First-principles data

PBE+D3(BJ) gives Zn<sub>2</sub>PI (space group P3m1, trigonal) a volume per atom of 25.3 Å3/atom. CHGNet 0.3.0+D3(BJ) (machine-learned potential) predicts that Bi<sub>2</sub>Se<sub>3</sub> (space group Pnma, orthorhombic) (under biaxial strain of -2% in the (100) plane) has a volume per atom of 25.9 Å3/atom. Measurements on unstrained Bi2Se3 (Pnma) find a volume of 28.11 Å³/atom (diffraction).